When KPtH<sub>3</sub> (P6<sub>3</sub>/mmc, hexagonal) is calculated with PET-OMat-S (machine-learned potential), the volume is 15.6 Å³ per atom.
When germanium dibromide (P-3m1, trigonal) is calculated with LDA, the bulk modulus is 22 GPa.
We ran r²SCAN on MnCoLiAu<sub>6</sub> (Cm, monoclinic) and found that its formation energy is -0.17 eV per atom.
We ran r²SCAN on CdSbAs (P3m1) and found that its bulk modulus is 48 GPa.
When SiSe2 (P-3m1) (+2.25% biaxial strain in the (0001) plane, other dimensions held) is calculated with rVV10, the energy relative to the unstrained cell is 11.45 meV/atom and the mean in-plane stress, positive in tension is 3.522 GPa.
When L12 Ni<sub>3</sub>Fe is calculated with r²SCAN, the magnetic moment is 1.32 μB per atom. In the lab, it shows a saturation moment per atom of 1.2 μB (Cu3Au type, ordered, approximate).
When LaInMgTeSe<sub>2</sub> (Pm, monoclinic) is calculated with r²SCAN, the mean distance from the Mg site to its 4 nearest neighbours is 2.701 Å.
When KPbTa2O6 (Fm-3m) (+2% uniaxial strain along [110], other dimensions held) is calculated with PBEsol, the density of states within about 0.2 eV of the Fermi level is 0.251 states/eV per atom, the energy relative to the unstrained cell is 4.689 meV/atom and the uniaxial stress, positive in tension is 5.967 GPa.
We ran PET-MAD-S 1.6+D3(BJ) (machine-learned potential) on ordered HfS<sub>1.5</sub>Se<sub>0.5</sub> (C2/m, monoclinic) and found that its lowest optical phonon at the zone centre (negative if imaginary) is 43.26 cm⁻¹.
When Hg<sub>2</sub>Cd<sub>5</sub>S<sub>7</sub> (I-4m2, tetragonal) (using the Hg<sub>2</sub>Zn<sub>5</sub>S<sub>7</sub> cell parameters) is calculated with HSE06, the calculated smallest direct gap is 1.710 eV.
When ordered Hf<sub>0.5</sub>Zr<sub>0.5</sub>S<sub>1.5</sub>Te<sub>0.5</sub> (P3m1, trigonal) is calculated with rev-vdW-DF2, the volume is 24.0 Å³ per atom.
We ran r²SCAN on Cu<sub>2</sub>HgSnS<sub>4</sub> (Ama2, orthorhombic) and found that its density is 5.550 g/cm³, its mean distance to the nearest neighbour is 2.333 Å, its lattice constant a is 7.836 Å, its lattice constant b is 7.858 Å and its lattice constant c is 11.17 Å. Experimentally, Cu2HgSnS4 (stannite, I-42m) has a density of 5.646 g/cm³ (300 K, X-ray).
When HfZrAg (I4mm, tetragonal) is calculated with r²SCAN, the lowest optical phonon at the zone centre (negative if imaginary) is 109.5 cm⁻¹.
When MoPt<sub>2</sub>Se<sub>3</sub>Te<sub>3</sub> (P3m1, trigonal) is calculated with PBEsol+DMFT, the largest lasting moment of a d shell in the paramagnet is 0.449 μB, the largest instantaneous moment of a d shell is 1.939 μB and the mass enhancement of the quasiparticles is 1.212.
We ran r²SCAN on Sr<sub>3</sub>ZnS<sub>4</sub> (P4/mmm, tetragonal) and found that its electron effective mass is 0.29 electron masses.
We ran EV93 on C<sub>4</sub>H<sub>9</sub>N<sub>7</sub> (P2<sub>1</sub>/m, monoclinic) (under 8 GPa) and found that its calculated smallest direct gap is 4.511 eV.
When MnAu (Pm-3m, cubic) is calculated with r2SCAN+rVV10 (remark: doubtful: the cell's symmetry or starting geometry may have kept it from a lower structure), the density of states within about 0.4 eV of the Fermi level is 0.425 states/eV per atom, the largest spin moment on one atom is 4.285 μB and the orbital moment of the most magnetic element is -0.016 μB. Experiment gives MnAu (distorted CsCl type, P4/mmm) an ordered moment of 3.5 μB (for Mn).
We ran optB86b-vdW on NaHSe (P21/m) (+1.5% shear strain between [001] and [010]) and found that its hole mass (harmonic mean over directions) is 0.672 m_e.
When Rh<sub>3</sub>Pb<sub>2</sub>S<sub>2</sub> (R-3m, rhombohedral) is calculated with r²SCAN, the lattice constant a is 5.749 Å, the lattice constant c is 13.95 Å, the density is 9.822 g/cm³, the mean distance to the nearest neighbour is 2.473 Å, the shortest distance from Rh to its first shell of neighbours is 2.316 Å and the longest distance from Rh to its first shell of neighbours is 2.316 Å. When it is measured, a = 5.73 Å (rhodplumsite) and the density is 9.74 g/cm³ (rhodplumsite, calculated from cell, X-ray).
When GdCoGe<sub>3</sub> (Pmn2<sub>1</sub>, orthorhombic) is calculated with PET-OMat-S (machine-learned potential) (remark: without LO-TO splitting), the highest zone-center phonon is 312 cm⁻¹.
When YRu2P2 (P4/nmm) is calculated with r²SCAN, the density of states within about 0.2 eV of the Fermi level is 0.498 states/eV per atom.
We ran r2SCAN+D3(BJ) on ordered GaOCl<sub>0.5</sub>Br<sub>0.5</sub> (Pmm2, orthorhombic) and found that its volume is 16.8 Å³ per atom.
We ran r²SCAN on AgInTe2 (I-42d) (at 3 GPa) and found that its volume is 32.0 Å³ per atom. Experimentally, AgInTe2 (I-42d) at ambient pressure has a volume of 33.02 Å³/atom (diffraction).
When Cs2BaPb2Te4 (C2/m) is calculated with LDA (remark: doubtful), the hole mass (harmonic mean over directions) is 0.895 m_e.